DFT results

1. orthorhombic Ti-Cu-Zn-In compound TiCuZnIn [Pmmm]: DFT-HSE06 (remark: doubtful: it relaxed to a cell whose proportions differ from the given one's by over 8%) volume 16.3 Å³/atom
2. rhombohedral ordered SnSe$_{1.75}$S$_{0.25}$ [R3m]: DFT-HSE06 volume 26.7 Å³/atom
3. BaAuO2 [C2/m]: DFT-PBEsol volume 17.6 Å³/atom
4. ScAlN2 [R3m], +2% biaxial strain in the (0001) plane: PET-OMAD-S (machine-learned potential) volume 12.7 Å³/atom
5. monoclinic AuGeAs$_2$ [C2/m]: r²SCAN+SOC volume 20.1 Å³/atom
6. monoclinic CaFeOSe [P2$_1$]: DFT-HSE06 volume 19.2 Å³/atom
7. CdZnSe2 [R3m]: DFT-PBEsol volume 25.2 Å³/atom
8. trigonal Ca$_2$SF$_2$ [P$\bar{3}$m1]: DFT (LDA) volume 16.2 Å³/atom
9. monoclinic silver metaborate (AgBO$_2$) [C2/c]: r²SCAN+D3(BJ) volume 12.0 Å³/atom
10. Hf2NbSb [P4/mmm]: PET-OMat-S (machine-learned potential) volume 20.9 Å³/atom
11. hexagonal zirconium molybdenum nitride (ZrMo$_2$N$_3$) [P$\bar{6}$m2]: PET-OMAD-S (machine-learned potential) volume 10.4 Å³/atom
12. tetragonal Ag$_2$CdGeTe$_4$ [I$\bar{4}$2m]: DFT-r2SCAN volume 32.3 Å³/atom
13. rhombohedral Ba-Ir-Cu compound BaIr$_2$Cu [R3m]: DFT-r2SCAN volume 22.7 Å³/atom
14. tetragonal Sc-Co-Ga compound Sc$_2$CoGa [P4/mmm]: DFT-PBEsol volume 16.5 Å³/atom
15. orthorhombic W-Rh compound W$_3$Rh$_5$ [Amm2], pressurized to 6 GPa: DFT-PBEsol volume 13.9 Å³/atom
16. monoclinic CaPbCdO$_2$ICl [Cm]: DFT-PBEsol volume 22.5 Å³/atom
17. NaBeP [P-6m2]: DFT-r2SCAN volume 17.3 Å³/atom
18. trigonal nickel platinum antimonide (NiPtSb$_2$) [P$\bar{3}$m1]: HISS volume 18.4 Å³/atom
19. trigonal InAl$_3$SbAs$_3$ [P3m1], biaxially strained by +3% in the (10$\bar{1}$0) plane: r²SCAN+SOC volume 26.9 Å³/atom
20. orthorhombic cesium nitrite (CsNO$_2$) [Imm2]: vdW-DF3-opt2 volume 24.7 Å³/atom
21. TiAu5 [Cmmm]: DFT-PBEsol volume 16.8 Å³/atom
22. monoclinic InAl$_7$N$_5$P$_3$ [Pm]: DFT-HSE06 volume 14.2 Å³/atom
23. zincblende cadmium selenide [F$\bar{4}$3m], [111] axis strained uniaxially by -2.4%: DFT-PBEsol volume 28.0 Å³/atom; vs observed: unstrained CdSe (P63mc): volume = 28.05 Å³/atom (diffraction)
24. CrB-type yttrium monosilicide [Cmcm]: DFT (LDA) volume 20.6 Å³/atom
25. CsCl-type nickel monoaluminide: HISS volume 11.6 Å³/atom; vs observed: volume = 11.96 Å³/atom (diffraction)
26. fluorite-type CoSi2 [Fm-3m]: DFT-HSE06 volume 12.4 Å³/atom; vs observed: volume = 12.87 Å³/atom (diffraction)
27. pyrite-type MgTe2 [Pa-3]: DFT-r2SCAN volume 29.6 Å³/atom; vs observed: volume = 28.89 Å³/atom (diffraction)
28. trigonal strontium calcium antimonide (SrCa$_2$Sb$_2$) [P$\bar{3}$m1]: SevenNet-l3i5 (machine-learned potential) volume 36.5 Å³/atom
29. LiLaAg2 [R-3m]: DFT-r2SCAN volume 23.3 Å³/atom
30. PbZnSSe [P63mc], at 1 GPa: r²SCAN+rVV10+SOC volume 24.7 Å³/atom
31. tetragonal Tl$_2$SBr$_5$Cl [I4mm]: DFT-HSE06 volume 30.9 Å³/atom
32. hexagonal titanium niobium carbide (TiNbC$_2$) [P$\bar{6}$m2]: MACE-MPA-0 (machine-learned potential) volume 12.8 Å³/atom